DFT results

Calculations on HfTi₂Cr₂N₅ (space group R3m) with PBEsol yield an average DOS within approximately ±0.2 eV of the Fermi level of 0.366 states/eV per atom, a spin polarisation of the electronic states near the Fermi level of -14.56 % and a max. atomic spin moment m_s of 2.205 μ_B. Calculations on SbVS₄ (space group P-6m2) (AFM, alternating (10-10) planes) with vdW-DF-cx (remark: doubtful) yield an average DOS within approximately ±0.4 eV of the Fermi level of 0.606 states/eV per atom. Calculations on Ga₄TeSe₂S (space group P3m1) (ε_biax = -3% in the (0001) plane) with LDA yield an atomic volume of 23.4 Å^3/atom. Calculations on TaIrSi (space group Pnma) with PBEsol yield a heat of formation of -0.86 eV/atom. With PBE, we obtain for Mg₄Zn₃O₇ (space group R-3m) (+2.4% biaxial (0001) strain at constant perpendicular cell length) an electron band mass of 0.30 mₑ. With MACE-MPA-0 (machine-learned potential), we obtain for perovskite CaHfO₃ an atomic volume of 12.9 Å^3/atom. With PBE, we obtain for SnC3O8 (space group C2/m) a lowest q = 0 optical phonon frequency ν_opt (minus sign if imaginary) of -849.5 cm⁻¹. With PBE, we obtain for TaGe2 (space group P6222) an average DOS within approximately ±0.2 eV of the Fermi level of 0.383 states/eV per atom. With PET-OMat-S (machine-learned potential), we obtain for B1 CsBr (1 GPa) an atomic volume of 46.7 Å^3/atom. Calculations on Cu₅In₃ (space group P-6m2) with PBE yield a density ρ of 8.254 g/cm^3, a nearest-neighbor distance averaged over all atoms of 2.569 Å, an a-axis length of 4.351 Å, a lattice parameter c of 8.127 Å and an average distance from the In site to its first coordination shell of 2.818 Å. Calculations on PdAuAg₂ (space group Pmm2) (ε_biax = -1% in the (001) plane) with r2SCAN+rVV10 (remark: doubtful: the k-mesh, or the interpolation on it, may be too coarse) yield an average DOS within approximately ±0.2 eV of the Fermi level of 0.283 states/eV per atom and a Fermi-surface average of v_F of 9.900 10⁵ m/s. With LDA, we obtain for CaFCl (space group P4/nmm) a bulk modulus B_0 of 71 GPa. With PBEsol, we obtain for AgCu₂Sn (space group Pmm2) (-0.75% [001] uniaxial strain) a strain-induced change in total energy of 0.159 meV/atom and a tension-positive uniaxial stress of -0.554 GPa. Calculations on ZrOS (space group P-4m2) with PBE0@PBE yield a calculated minimum vertical band gap of 3.736 eV. Calculations on MoFe₂Al (space group Fm-3m) with MACE-MPA-0 (machine-learned potential) (remark: not the ground state) yield a G_H of 88.69 GPa, a VRH-averaged elastic modulus E of 233.5 GPa, a C11 of 286.0 GPa, a C12 of 175.3 GPa, a C44 of 121.6 GPa and a Poisson's ratio from the Hill-averaged bulk and shear moduli of 0.317. With r2SCAN, we obtain for InCrO₃ (space group R3c) (remark: doubtful: it includes the strain energy of another functional's geometry) a heat of formation of -2.11 eV/atom. With r2SCAN, we obtain for TiNi₄Al (space group F-43m) (ε_biax = -2.4% in the (001) plane) a density ρ of 7.333 g/cm^3, a nearest-neighbor distance averaged over all atoms of 2.405 Å, a shortest Ni–neighbor distance in the first coordination shell of 2.267 Å, a maximum distance from Ni to its first-shell neighbors of 2.337 Å and a (001) out-of-plane strain of 2.710 %. With PET-OMat-S (machine-learned potential), we obtain for InScAl₂N₄ (space group R-3m) a bulk modulus B_0 of 203 GPa. With PBEsol, we obtain for Li3Cd (space group Fm-3m) an average DOS within approximately ±0.2 eV of the Fermi level of 0.455 states/eV per atom, a Fermi-surface average of v_F of 7.703 10⁵ m/s, a G_H of 9.27 GPa, a VRH-averaged elastic modulus E of 24.72 GPa, a C11 of 27.85 GPa and a C12 of 23.25 GPa. Measurements on unstrained SiO2 (P3121) find a volume of 12.58 Å³/atom (diffraction). Calculations on low quartz (SiO₂) (-3.6% [0001] uniaxial strain) with SevenNet-l3i5+D3(BJ) (machine-learned potential) yield an atomic volume of 12.4 Å^3/atom. Calculations on ScTaV₂Re₂ (space group Imm2) with LDA yield an average DOS within approximately ±0.2 eV of the Fermi level of 0.473 states/eV per atom. With PBEsol, we obtain for Au₂PdSn (space group P-6m2) (remark: doubtful) a Fermi-surface average of v_F of 6.878 10⁵ m/s. With PBEsol, we obtain for Mg₃CdO₄ (space group Pm-3m) (+2% biaxial (001) strain at constant perpendicular cell length) a strain-induced change in total energy of 8.405 meV/atom and a mean in-plane stress (negative in compression) of 6.327 GPa. As measured, Re (P63/mmc) has a shear modulus of 179 GPa (polycrystal, 293 K). As measured, Re (hcp, P63/mmc) has a Young's modulus of 460 GPa (293 K). Calculations on Re (space group Fm-3m) with rSCAN yield an average DOS within approximately ±0.2 eV of the Fermi level of 0.803 states/eV per atom, a Fermi-surface average of v_F of 7.589 10⁵ m/s, a G_H of 185.1 GPa, a VRH-averaged elastic modulus E of 480.3 GPa, a C11 of 585.5 GPa and a C12 of 299.3 GPa. Experimentally, IrO2 (P42/mnm) has a volume of 10.68 Å³/atom (diffraction). With optB88-vdW, we obtain for anatase-type IrO₂ an atomic volume of 12.3 Å^3/atom. With PBEsol, we obtain for CrZrCN (space group R3m) (-1.5% biaxial (0001) strain at constant perpendicular cell length) (remark: not the ground state) a magnetic moment per atom of 0.50 μ_B/atom. Calculations on Cd₃HgZnSe₅ (space group Cc) with LDA yield a calculated band-gap energy of 0.19 eV. Experiment gives GeO2 (phase not stated) a formation enthalpy of -131.7 kcal/mol (298 K). Calculations on GeO₂ (space group I4₁/amd) with PBE+D3(BJ) yield a heat of formation of -1.58 eV/atom. With PBEsol+D3, we obtain for AuGaSeTe (space group I2₁2₁2₁) an atomic volume of 26.7 Å^3/atom. Calculations on InAlN₂ (space group P3m1) with PET-MAD-S 1.6 (machine-learned potential) yield an atomic volume of 12.9 Å^3/atom. Calculations on CaAl₂ZrO₆ (space group P4/mmm) (in the SrAl₂ZrO₆ lattice) with HSE06@PBE yield a calculated band-gap energy of 3.60 eV. With PBE, we obtain for LiPbI3 (space group Pm-3m) a direction-averaged hole mass m_h (harmonic mean) of 0.143 mₑ, a G_H of 5.02 GPa, a VRH-averaged elastic modulus E of 13.53 GPa, a C11 of 36.62 GPa and a C12 of 4.01 GPa.